DFT results

At the HSE level, triclinic CuAg3Cd2Ge2S2Te6 [#1] (under an applied pressure of 2 GPa) shows a theoretical smallest valence-to-conduction band gap at the same k-point of 0.830 eV.
According to GGA-PBEsol, triclinic Ba2SrCaSe3S [#1] has a formation energy per atom of -2.06 eV atom⁻¹.
According to PET-OMat-S (machine-learned potential), rhombohedral Hf2NbCo9 [#166] has a bulk modulus K of 173 GPa.
At the r²SCAN level, tetragonal ScCr4C4 [#87] (under an applied pressure of 6 GPa) shows a theoretical band-gap energy of 0.00 eV.
According to r²SCAN, trigonal Ti3Mn8Al [#156] has a V/N of 12.2 A^3/atom.
At the SOGGA level, hexagonal Nb4Li3 [#191] shows a V/N of 15.8 A^3/atom.
At the PBEsol+U level, U3O8 [Cmmm] shows a theoretical band-gap energy of 1.64 eV. As measured, U3O8 (Amm2) has a band gap of 1.89 eV (film, UV-vis spectroscopy).
According to GGA-PBEsol, cubic LaNi7O12 [#204] (remark: doubtful) has a V/N of 9.2 A^3/atom.
According to PET-OMat-S (machine-learned potential), rhombohedral Mn2Co4AlSn [#166] has a V/N of 12.5 A^3/atom.
According to GGA-PBEsol, monoclinic Ti2W2CoPt3Si8 [#12] (under an applied pressure of 16 GPa) has a V/N of 12.6 A^3/atom.
At the r2SCAN+rVV10 level, trigonal SbGa5N5As [#156] shows a DOS near E_F (about ±0.4 eV) of 0.072 states/eV per atom.
According to GGA-PBEsol, FeNi2S4 [C2/m] has a DOS near E_F (about ±0.2 eV) of 0.721 states/eV per atom, a spin polarization near the Fermi level of -18.00 % and a largest atomic spin magnetic moment of 0.380 Bohr magnetons.
According to evGW0@r2SCAN, cubic NaNbO3 [#221] has a theoretical band-gap energy of 3.07 eV. As measured, it has a band gap of 3.29 eV (cubic perovskite).
According to GGA-PBEsol, rhombohedral Cr2AlC [#160] has a DOS near E_F (about ±0.2 eV) of 0.844 states/eV per atom, a mean Fermi velocity ⟨v_F⟩ of 2.520 10⁵ m/s, a polycrystalline shear modulus in the Voigt-Reuss-Hill approximation of 142.9 GPa, a Hill-averaged Young's modulus of 346.8 GPa, a c11 of 394.5 GPa and a c12 of 88.95 GPa. Measurements on Cr2AlC (P63/mmc) find a shear modulus of 116 GPa (sample of density 5.1 g/cm3) and a Young's modulus of 288 GPa (sample of density 5.1 g/cm3).
According to GGA-PBEsol, tetragonal Ag2AlGaS4 [#121] (remark: doubtful) has a static dielectric constant of 9.2.
At the DD-r2SCANH level, cubic Sr2BiTaO6 [#225] (in the Ba2BiTaO6 lattice) shows a theoretical smallest valence-to-conduction band gap at the same k-point of 4.008 eV.
At the MACE-MPA-0 (machine-learned potential) level, triclinic MgCdCoAs2O8 [#1] ((001) biaxial strain, ε = -0.8%) shows a V/N of 13.4 A^3/atom.
According to r²SCAN, AlGaNb2O8 [Cm] (-0.5% uniaxial strain along [001]) (remark: doubtful) has a CBM effective mass of 1.48 mₑ.
According to r²SCAN, orthorhombic YCoIr4 [#65] has a theoretical band-gap energy of 0.00 eV.
At the r2SCAN+rVV10 level, monoclinic C28H20N2O2S2 [#14] (under an applied pressure of 0.5 GPa) shows a theoretical band-gap energy of 1.27 eV.
At the DD-RSH-CAM level, orthorhombic SiH2ClI [#33] shows a theoretical band-gap energy of 7.07 eV.
According to PET-OMat-S+D3(BJ) (machine-learned potential), monoclinic Cu2SiS3 [Cc] (-1.5% biaxial strain in the (001) plane) has a V/N of 16.8 A^3/atom.
According to MACE-MPA-0+D3(BJ) (machine-learned potential), n = 2 Ruddlesden–Popper Sr3Ti2O7 ((100) biaxial strain, ε = +0.75%) has a ΔE vs. the undeformed cell of 1.335 meV/atom and an average in-plane stress (tensile positive) of 2.157 GPa.
At the PET-OMat-S (machine-learned potential) level, tetragonal TiFe2Al [#123] ((100) biaxial strain, ε = -1.5%) shows a min. optical phonon freq. at Γ (imag. as negative) of 197.1 cm^-1.
At the HSE06+D3 level, rhombohedral CAl4Cl6O [#160] shows a theoretical band-gap energy of 3.42 eV.
According to HSE03, orthorhombic Ni3Al [#65] (remark: doubtful) has a mean Fermi velocity ⟨v_F⟩ of 3.609 10⁵ m/s.
According to HSE06+D3, monoclinic C7H6N2 [#4] (under an applied pressure of 0.5 GPa) has a maximum first-shell bond length around nitrogen of 1.345 Å and a ΔV/V_0 of -3.795 %.
According to r²SCAN, monoclinic RuNi2Cu3 [#6] ((010) biaxial strain, ε = +2%) has an a-axis lattice constant of 4.482 Å, a lattice constant b of 2.492 Å, a unit-cell parameter c of 6.351 Å, a density of 9.575 g/cm3, a nearest-neighbor distance averaged over all atoms of 2.492 Å and a shortest Ni–neighbor distance in the first coordination shell of 2.492 Å.
According to GGA-PBEsol, trigonal Mn2Pd5Co [#156] has a theoretical band-gap energy of 0.00 eV.
According to TASK, triclinic C8H12S4 [#2] (remark: doubtful) has a harmonic mean of the directional hole effective masses of 2.639 mₑ.
At the HSE level, WNb3C2N2 [P3m1] shows a c33 of 889.2 GPa, a c44 of 196.3 GPa, a Poisson's ratio (Hill) of 0.229, an aggregate compressional wave velocity V_P of 8.093 km/s, a transverse wave speed c_T in a polycrystalline solid of 4.801 km/s and an elastic Debye temperature θ_D of 717.4 K.
According to r²SCAN, CuPd6Sb2 [P-62m] has a density of 10.74 g/cm3, a nearest-neighbor distance averaged over all atoms of 2.627 Å, an a-axis lattice constant of 7.196 Å, a unit-cell parameter c of 3.260 Å and an average distance from the Pd site to its first coordination shell of 2.838 Å.